First-principles data

Task: estimate the PBE result for Mg2ZnO3(10-10) surface (space group No. 164) (d_slab = 5.2 Å).
Answer: computed smallest direct gap 1.420 eV

In the lab, bulk GaAs (zincblende, F-43m) shows a band gap of 1.43 eV.
Task: estimate the PBE result for ZB GaAs(110) surface (d_slab = 8.1 Å).
Answer: computed smallest direct gap 1.148 eV

Task: estimate the HSE06@PBE result for the (11-20) surface of MgCdTe2 (space group P3m1) (9.1 Å film).
Answer: computed smallest direct gap 2.896 eV

Q: What does PBEsol give for BVS4 (space group I-4)?
A: The computed smallest direct gap is 0.522 eV.

Q: What does PBE+D3(BJ) give for a sheet of WMoTe4 (space group Cm) (1 layer)?
A: The computed smallest direct gap is 1.165 eV.

Experimentally, bulk PbO (P4/nmm) has a smallest direct gap of 2.84 eV (300 K, optical absorption).
Q: What does HSE06@PBE give for a sheet of beta-PbO (space group No. 57) (1L nanosheet)?
A: The computed smallest direct gap is 3.934 eV.

Q: What does HSE06@PBE give for the (10-10) surface of Na2LiGa3S3Se3 (space group P31m) (11.1 Å film) (remark: doubtful: the cells may differ in a second way, such as a distortion that only some of them made, so their differences needn't come from the stated change)?
A: The computed smallest direct gap is 3.103 eV.

Task: estimate the HSE06 result for YScO3(010) surface (space group No. 11) (d_slab = 3.7 Å).
Answer: computed smallest direct gap 4.858 eV

Q: What does HSE06@PBE give for PbFBr(100) surface (space group No. 129) (d_slab = 4.1 Å)?
A: The computed smallest direct gap is 4.493 eV.

Experimentally, bulk CuInSe2 (chalcopyrite, I-42d) has a band gap of 1.04 eV.
Task: estimate the HSE06 result for the (110) surface of chalcopyrite CuInSe2 (space group I-42d) (4.1 Å film).
Answer: computed smallest direct gap 2.260 eV

When bulk Sr2MgB2O6 (C2/m) is measured, the optical gap is 7.21 eV (single crystal, UV cut-off edge in transmission).
Q: What does PBE0@PBE give for Sr2MgB2O6(100) surface (space group No. 12) (d_slab = 11.8 Å)?
A: The computed smallest direct gap is 5.583 eV.

Q: What does PBE+D3 give for the (11-20) surface of GaAlAs2 (space group P3m1) (10.0 Å film)?
A: The computed smallest direct gap is 1.611 eV.

Task: estimate the HSE06 result for the (11-20) surface of InGa3AlP5 (space group R3m) (5.9 Å film).
Answer: computed smallest direct gap 1.327 eV

Experiment gives bulk SnSe2 (CdI2 type (C6), P-3m1) a smallest direct gap of 1.62 eV (direct transition, optical absorption).
Task: estimate the HSEsol result for a sheet of 1T-SnSe2 (space group P-3m1) (2 layers).
Answer: computed smallest direct gap 1.536 eV

Task: estimate the r2SCAN+rVV10 result for ZrSe3 (space group P21/m).
Answer: computed smallest direct gap 0.883 eV

Q: What does HSE06@PBE give for GaTeCl (space group No. 58)?
A: The computed smallest direct gap is 3.094 eV.

Q: What does PBE give for HfSiO4 (space group No. 65)?
A: The computed smallest direct gap is 2.010 eV.

Q: What does PBEsol give for Ga2AlP2As (space group No. 156)?
A: The computed smallest direct gap is 1.308 eV.

Q: What does HSE06 give for AlB3N4(11-20) surface (space group No. 156) (d_slab = 5.4 Å)?
A: The computed smallest direct gap is 3.829 eV.

Q: What does PBEsol+D3(BJ) give for a (100) film of Ga2O3 (~12 Å thick, outermost Ga replaced by In)?
A: The computed smallest direct gap is 2.127 eV.

Task: estimate the PBE0@PBE result for Na2CdSnSe4(010) surface (space group No. 12) (d_slab = 9.9 Å).
Answer: computed smallest direct gap 1.980 eV

Q: What does PBE give for ordered HgSe0.4Te0.6(100) surface (space group No. 44) (d_slab = 4.6 Å)?
A: The computed smallest direct gap is 1.200 eV.

Measurements on In0.5Al0.5N (alloy, wurtzite, P63mc) find an optical gap of 2.56 eV (film, sputtered on sapphire, degenerate n-type 10^20-10^21 cm-3, Burstein-Moss shifted).
Task: estimate the GLLB-SC result for ordered In0.5Al0.5N (space group No. 156).
Answer: computed smallest direct gap 2.048 eV

Task: estimate the r2SCAN result for a (100) film of TiO2 (~9 Å thick, outermost O replaced by S).
Answer: computed smallest direct gap 0.313 eV